Computed values

VCoO4 (Cmmm, orthorhombic); HSE06; computed smallest direct band-gap energy Eg,dir 0.76 eV; density ρ 5.35 g/cc
IBr (iodine monobromide) (Cmcm, orthorhombic); HSE06; computed smallest direct band-gap energy Eg,dir 2.45 eV
GeH3F (Cmc21, orthorhombic); HSE06; computed smallest direct band-gap energy Eg,dir 6.90 eV
PtRb2As2 (Cmcm, orthorhombic); HSE06; computed smallest direct band-gap energy Eg,dir 1.21 eV
FeNiOF3 (Amm2, orthorhombic); r2SCAN+U; computed smallest direct band-gap energy Eg,dir 2.97 eV
Cs2GeF6 (cesium hexafluorogermanate) (Fm-3m, cubic); HSE06; computed smallest direct band-gap energy Eg,dir 8.62 eV; density ρ 3.95 g/cc; formation energy with respect to competing phases -68 meV/atom [expt.: density 4.1 g/cm³ (I1_1)]
SnLiP (P63mc, hexagonal); HSE06; computed smallest direct band-gap energy Eg,dir 1.82 eV
chalcopyrite CuBSe2; HSE06; computed smallest direct band-gap energy Eg,dir 2.36 eV
WOCl3 (tungsten oxytrichloride) (Immm, orthorhombic); HSE06; computed smallest direct band-gap energy Eg,dir 1.21 eV
Mg3Zn2O5 (I4/mmm); HSE06; computed smallest direct band-gap energy Eg,dir 4.94 eV
VNbNa2N4 (P4mm, tetragonal); HSE06; computed smallest direct band-gap energy Eg,dir 0.73 eV
CdN2H6Br2 (C2/m, monoclinic); HSE06; computed smallest direct band-gap energy Eg,dir 4.57 eV
AgNbS2 (R-3m); HSE06; computed smallest direct band-gap energy Eg,dir 1.02 eV
zircon-type scandium arsenate (I41/amd, tetragonal); HSE06; computed smallest direct band-gap energy Eg,dir 6.05 eV
LiIn4F5 (I4/m); HSE06; computed smallest direct band-gap energy Eg,dir 1.29 eV
CuLiS (Cmme, orthorhombic); HSE06; computed smallest direct band-gap energy Eg,dir 3.01 eV
ZrSe2 (zirconium diselenide) (Fd-3m, cubic), treated as non-magnetic; r²SCAN; computed smallest direct band-gap energy Eg,dir 0.34 eV [expt.: ZrSe2 (P-3m1): smallest direct gap 1.61 eV]
CaRbI3 (Pnma, orthorhombic); r²SCAN; computed smallest direct band-gap energy Eg,dir 4.66 eV
SrBa2TeO6 (C2/m, monoclinic); r²SCAN; computed smallest direct band-gap energy Eg,dir 4.33 eV
BaSrPb (Pmc21); r2SCAN+rVV10; computed smallest direct band-gap energy Eg,dir 0.40 eV
MgGa(CN2)N (P3m1); HSE06; computed smallest direct band-gap energy Eg,dir 3.81 eV
AlNaTe2 (I4/mcm, tetragonal); r2SCANh; computed smallest direct band-gap energy Eg,dir 2.29 eV; density ρ 4.32 g/cc
HgIn2S4 (mercury indium sulfide) (Fd-3m, cubic); HSE06; computed smallest direct band-gap energy Eg,dir 1.72 eV; density ρ 5.69 g/cc [expt.: smallest direct gap 1.75 eV (optical reflection), density 5.79 g/cm³ (spinel, directly measured density)]
KSb5S8 (Pc, monoclinic); HSE06; computed smallest direct band-gap energy Eg,dir 2.22 eV [expt.: optical gap 1.82 eV (crystalline)]
ZnGe2Se3 (P3m1, trigonal); r2SCAN+rVV10; computed smallest direct band-gap energy Eg,dir 1.25 eV
Nb2AgLiO6 (R-3, rhombohedral); HSE06; computed smallest direct band-gap energy Eg,dir 4.25 eV
Al2LiSbO6 (R3, rhombohedral); HSE06; computed smallest direct band-gap energy Eg,dir 5.77 eV; density ρ 4.92 g/cc; formation energy with respect to competing phases 44 meV/atom
BaAlSiH (P-3m1); HSE06; computed smallest direct band-gap energy Eg,dir 0.27 eV
LiAl2SbSe2 (I-4m2); HSE06; computed smallest direct band-gap energy Eg,dir 1.61 eV
CuSi2P3 (Imm2, orthorhombic); HSE06; computed smallest direct band-gap energy Eg,dir 0.29 eV; density ρ 3.28 g/cc; formation energy with respect to competing phases 6 meV/atom
Ti2AlLiN4 (P2/m, monoclinic); r²SCAN; computed smallest direct band-gap energy Eg,dir 0.15 eV
spinel-type beryllium phosphorus nitride; HSE06; computed smallest direct band-gap energy Eg,dir 5.20 eV